Calculated properties

Q: What does GFN1-xTB (tight binding) give for MoWSSe3 (Cm) (-2.4% equibiaxial strain in (100), other strain components zero) (remark: doubtful)?
A: The electron effective mass is 0.65 m_e.

Task: estimate the DFT (r2SCAN) result for rock-salt YS (Fm-3m).
Answer: bulk modulus 100 GPa
In the lab, it shows a bulk modulus of 96.95 GPa.

Q: What does DFT (PBEsol) give for MoLiKO4 (Cm)?
A: The theoretical band gap is 4.02 eV.

Task: estimate the SevenNet-l3i5 (machine-learned potential) result for an atomically thin sheet of MoS2 (biaxial strain ε∥ = -0.8%).
Answer: energy relative to the unstrained cell 1.963 meV/atom and mean in-plane stress, positive in tension -1.366 N/m

Q: What does rSCAN give for WNiSr2O6 (I4/m)?
A: The largest spin moment on one atom is 1.645 μB.
Measurements on it find an ordered moment of 1.9 μB (tetragonal B-site ordered double perovskite, for Ni, 1.5 K, neutron powder diffraction).

Task: estimate the rigid-ion Morse (force field) result for AlZnScO4 (R3m) (biaxial ε∥ = +2%, (0001) plane).
Answer: energy relative to the unstrained cell 7.511 meV/atom and mean in-plane stress, positive in tension 5.455 GPa

Task: estimate the DFT (PBE) result for TiHf2N3 (I4/mmm) (remark: doubtful).
Answer: density of states within about 0.2 eV of the Fermi level 0.351 states/eV per atom

Task: estimate the PET-MAD-S 1.6 (machine-learned potential) result for anhydrite II (CaSO4) (biaxial ε∥ = -3%, (010) plane).
Answer: energy relative to the unstrained cell 11.83 meV/atom and mean in-plane stress, positive in tension -5.299 GPa

Q: What does DFT (PBEsol) give for AgLi3Nd2 (R-3m) (uniaxial strain ε = +3% along [0001])?
A: The theoretical band gap is 0.00 eV.

Q: What does r2SCAN+SOC give for PbSi4Ge5 (I-4m2) (remark: doubtful)?
A: The density of states within about 0.2 eV of the Fermi level is 0.030 states/eV per atom.

Q: What does DFT (PBE) give for InTlClBr (P4mm) (uniaxial strain ε = -1% along [001])?
A: The volume is 31.3 Å³/atom.

Task: estimate the DFT (PBEsol) result for Ni2Pt2GeSi3 (Pm) (biaxial ε∥ = -1.6%, (010) plane).
Answer: theoretical band gap 0.00 eV

Q: What does MS2 give for ordered Sc0.5Al0.5N (P3m1)?
A: The theoretical band gap is 3.34 eV.

Task: estimate the DFT (PBEsol) result for hcp Al (P63/mmc).
Answer: density of states within about 0.2 eV of the Fermi level 0.423 states/eV per atom and mean Fermi velocity 14.68 10⁵ m/s

Task: estimate the BLYP result for Cu6SnSb (Pmm2) (+1.5% uniaxial strain along [001]) (remark: doubtful: it relaxed to a cell whose proportions differ from the given one's by over 8%).
Answer: theoretical band gap 0.00 eV

Task: estimate the PBE+D3(BJ) result for a sheet of GaSe.
Answer: ionization potential 5.86 eV